crystal, space group, case, expt., theory, remark, result
C2H5SbO2, P1, at 4 GPa, -, DSH, -, calculated smallest direct gap 5.967 eV
CoPd4Ni2Cu, "P4mm, #99", -1% (001) biaxial strain, -, PBEsol, -, calculated electronic band gap 0.0 eV
SrCaSn2O6, Pmn21, -, -, PBEsol, -, formation energy -2.4 eV/atom
Gd3S2F4, I4/mmm, "+3% uniaxial strain along [001], other dimensions held", -, r2SCAN, -, spin polarisation near the Fermi level -93.40 %; maximum spin magnetic moment on a single atom 6.689 Bohr magnetons
IrCo4Ag, "P3m1, #156", -, -, MACE-MPA-0 (machine-learned potential), -, B0 195 GPa
Pd3Sb2S8, "P-3m1, #164", -, -, rVV10, -, cell volume per atom 26 Å³ per atom
orthorhombic Sb2S3, -, +0.75% strain applied along the [001] axis, unstrained Sb2S3 (Pnma): volume = 24.37 Å³/atom (diffraction), rev-vdW-DF2, -, cell volume per atom 24 Å³ per atom
ordered Hf0.75Zr0.25O2, "P-4m2, #115", -3% (110) biaxial strain, -, HSE06@PBE, -, calculated electronic band gap 6.0 eV
PdAuIn, I4mm, -, -, r2SCAN, -, cell volume per atom 18 Å³ per atom
C8H5ClN4, "P-1, #2", -, "volume = 11.48 Å³/atom (187 K, diffraction)", vdW-DF3-opt2, -, cell volume per atom 11 Å³ per atom
ZnIn2SnP4, "Pmm2, #25", -, -, PET-OMat-S (machine-learned potential), -, energy relative to the ordered I-42m structure 25.18 meV/atom
C5FeO5, "C2/c, #15", 3 GPa, "C5FeO5 (C2/c): a = 11.71, b = 6.8, c = 9.28 Å (X-ray diffraction, on the paper's own axes)", r²SCAN+D3(BJ), -, lattice parameter a 10.97 angstrom; unit-cell parameter b 6.324 angstrom; cell length c 8.604 angstrom; D_calc 2.304 g/cc; average nearest-neighbor distance ⟨dNN⟩ 1.198 angstrom; first-shell O bond distance (max.) 1.144 angstrom
Mo3Ru3Ga2, "R3m, #160", +2% (0001) biaxial strain, -, PBEsol, -, electronic DOS in a window of about ±0.2 eV centered on the Fermi energy 0.478 states/eV per atom; strain energy 13.72 meV/atom; avg. in-plane stress (+ = tension) 7.542 GPa
Pb4SnSe3Te2, "R-3m, #166", -, -, GFN1-xTB (tight binding), without LO-TO splitting, highest-frequency Γ mode without LO–TO splitting 195 1/cm
MoFeGa, "Imm2, #44", uud state, -, PBEsol, -, electronic DOS in a window of about ±0.4 eV centered on the Fermi energy 0.732 states/eV per atom; maximum spin magnetic moment on a single atom 0.000 Bohr magnetons; ΔE vs. the FM-start solution 0.000 meV per Fe atom
In4P2BiSb, "Pmm2, #25", "-1.5% [100] uniaxial strain, lateral dimensions fixed", -, HSE06, -, calculated electronic band gap 0.0 eV
Hf8Ru3Zn, "P4/mmm, #123", -, -, MACE-MPA-0 (machine-learned potential), without LO-TO splitting, highest-frequency Γ mode without LO–TO splitting 167 1/cm
SrLa2S2F4, "I4/mmm, #139", -, -, PBEsol, -, elastic stiffness c13 66.56 GPa; elastic stiffness c33 142.1 GPa; elastic stiffness c44 48.12 GPa; Voigt-Reuss-Hill Poisson ratio ν_VRH 0.284; aggregate compressional wave velocity VP 5.428 km/s; polycrystalline shear wave velocity 2.982 km/s
TiPd3, Pmmn, +3% biaxial strain in the (001) plane, unstrained TiPd3 (Pm-3m): volume = 13.94 Å³/atom (diffraction), PBEsol, -, cell volume per atom 15 Å³ per atom
BaLa2O4, Cmcm, -0.75% uniaxial strain along [100], -, HSE06, -, calculated smallest direct gap 3.925 eV
SrBiFeZrO6, "R3, #146", -, -, PET-OMat-S (machine-learned potential), not the ground state, elastic stiffness c44 57.68 GPa; Voigt-Reuss-Hill Poisson ratio ν_VRH 0.285; aggregate compressional wave velocity VP 5.482 km/s; polycrystalline shear wave velocity 3.005 km/s; θD from elastic constants 417.1 K
ordered Al0.8Ga0.2P, "I-4, #82", in the unit cell of Al4GaAs5, -, mBJ, doubtful, electron effective mass 0.42 m_e
Sc2GeTe, P3m1, P3m1 order with 38% unlike pairs, -, HSE06, -, calculated electronic band gap 0.0 eV
C6Cl4O2, "P21/c, #14", 1.5 GPa, "C6Cl4O2 (P21/c) at ambient pressure: volume = 17.01 Å³/atom (100 K, diffraction)", SevenNet-l3i5+D3(BJ) (machine-learned potential), -, cell volume per atom 15 Å³ per atom
Fe2Ir2Co2GaSi, "P-4m2, #115", -, -, HSE06, -, total magnetic moment per atom 1.4 μ_B/atom
Ti2Fe2RhCuAl2, "P-4m2, #115", -, -, PBEsol+DMFT, -, largest long-lived d-shell local moment in the paramagnetic state 0.294 Bohr magnetons; instantaneous d-shell moment (maximum over sites) 1.697 Bohr magnetons; mass enhancement m*/m 1.339
wurtzite MgTe, P63mc, +5.4% shear strain between [1-100] and [11-20], -, HSE06, -, average nearest-neighbor distance ⟨dNN⟩ 2.786 angstrom; shortest Mg nearest-neighbour distance 2.786 angstrom; first-shell Mg bond distance (max.) 2.809 angstrom
tetragonal AgInSe2, -, -, "band gap = 1.24 eV (chalcopyrite, 300 K)", evGW0@r²SCAN, -, calculated smallest direct gap 0.718 eV; median photon energy hν for optical transitions 4.764 eV
C10H8Cl2F2N2Pt, "P-1, #2", 0.5 GPa, -, HSE06+D3(BJ), -, electron effective mass 2.27 m_e
Cr4InTe8, "F-43m, #216", up-up-down-down magnetic structure, -, HSE06, -, total magnetic moment per atom 0.0 μ_B/atom
KMnVF6, "P312, #149", -3% (0001) biaxial strain, -, HSE06, -, cell volume per atom 16 Å³ per atom
AgAlSTe, I212121, -, -, PBEsol, -, cell volume per atom 25 Å³ per atom